At the r²SCAN level, orthorhombic NaSb (space group Pnma) shows a heat of formation of -0.4 eV atom⁻¹. Experiment gives NaSb (P21/c) a formation enthalpy of -64 kJ/mol (298 K, thermochemical tables).